DFT results

When InAl₅(110) [P4/mmm] (6.3 Å film) is calculated with SevenNet-0 (machine-learned potential), the surface energy is 0.53 J/m².

We ran DFT-PBEsol on a Br dopant on an O site (5-fold site) in LaFeO₃ [Pnma] (1 in 24) (remark: doubtful) and found that its net spin moment of the cell is 23.99 μB.

We ran DFT-PBEsol on the (001) surface of PbVO3Cl [Pnma] (10.7 Å film) and found that its electron affinity is 5.46 eV.

When Hf₂ZrVS₈ [P2/m] is calculated with rVV10, the density of states within about 0.4 eV of the Fermi level is 0.305 states/eV per atom, the spin polarisation near the Fermi level is 76.04 % and the largest spin moment on one atom is 1.093 μB.

In experiments on FeBO3 (R-3c), the ordered moment is 4.7 μB (for Fe, 77 K). We ran DD-RSH-CAM on calcite-type FeBO₃ [R3̄c] and found that its computed widest gap near the Fermi level is 4.941 eV, its computed gap between filled and empty levels is 4.941 eV and its largest spin moment on one atom is 4.434 μB.

We ran DFT-r2SCAN on a Zn dopant on a Ga site in YRhGa [Pnma] (1 in 8) and found that its density of states within about 0.4 eV of the Fermi level is 0.558 states/eV per atom.

When ZnInGaSe₃Te [P1] is calculated with DFT-HSE06, the computed widest gap near the Fermi level is 1.947 eV and the computed gap between filled and empty levels is 1.947 eV.

When LaPd₂Ga(112̄0) [R3̄m] (4.4 Å film) is calculated with DFT-HSE06, the computed band gap is 0.00 eV.

When BaAg₂Al(101̄0) [P6₃/mmc] (4.0 Å film) is calculated with DFT-r2SCAN, the work function is 3.39 eV.

Measurements on RuGe (P213) find a band gap of 0.15 eV (B20 cubic, ceramic, electrical resistivity). We ran PBE0 on B20 RuGe [P2₁3] and found that its computed band gap is 1.25 eV.

In the lab, undoped Cu3AsS4 (Pmn21) shows a band gap of 1.24 eV. When a Zn dopant on an As site in Cu₃AsS₄ [Pmn2₁] (1 in 4) is calculated with DFT-HSE06, the computed widest gap near the Fermi level is 0.829 eV and the computed gap between filled and empty levels is 0.000 eV.

When Sr₂CoAuN [P4/mmm] is calculated with PBEsol+DMFT, the largest lasting moment of a d shell in the paramagnet is 0.818 μB and the largest instantaneous moment of a d shell is 1.668 μB.

We ran SOGGA11 on a neutral N-site vacancy (site 2 of 8) in GaAl₄B₃N₈ [Cm] (32-atom cell) and found that its net spin moment of the cell is 0.999 μB and its largest spin moment on one atom is 0.186 μB.

We ran DFT-r2SCAN on a neutral Nb-site vacancy in Bi₃NbO₇ [C222₁] (44-atom cell, from the pure elements) (remark: doubtful) and found that its formation energy is 13.21 eV.

We ran HSE03 on the (100) surface of BaCaPt [P4/nmm] (11.8 Å film) and found that its computed band gap is 0.00 eV.

We ran PET-OMat-S (machine-learned potential) on CuAg₃Zn₂Ge₂Se₈ [C2] and found that its bulk modulus is 51 GPa.

When Nb₂VS₆ [Cm] is calculated with DFT-PBEsol, the magnetic moment is 0.21 μB per atom.

We ran MACE-MPA-0 (machine-learned potential) on Sc₄HfN₄(101̄1) [R3̄m] (5.5 Å film) and found that its surface energy is 1.98 J/m².

When YCo4Sn6 [I-42m] is calculated with DFT-PBEsol, the density of states within about 0.4 eV of the Fermi level is 0.589 states/eV per atom.

When a W dopant on a Si site in gamma-Nb₅Si₃ (1 in 12) is calculated with r2SCAN+SOC (remark: doubtful: it includes the strain energy of another functional's geometry), the substitution energy is 2.96 eV.

We ran HSE03 on Sn4SSe7 [Cm] and found that its computed band gap is 1.21 eV.

We ran r2SCAN+rVV10 on a H dopant on a F site in K₂TlGaF₆ [R3̄] (1 in 18) and found that its substitution energy is 4.40 eV.

We ran DFT-r2SCAN on a Sb dopant on a Te site in InTeS [Cmcm] (1 in 12) and found that its lattice constant a is 4.002 Å, its lattice constant b is 14.37 Å, its lattice constant c is 5.596 Å, its mean distance from the doped site to its 4 nearest neighbours is 2.878 Å and its change in volume per atom is 0.298 %.

We ran DFT-HSE06 on RuAgCu₂(112̄0) [P3m1] (4.0 Å film) and found that its magnetic moment is 0.37 μB per atom.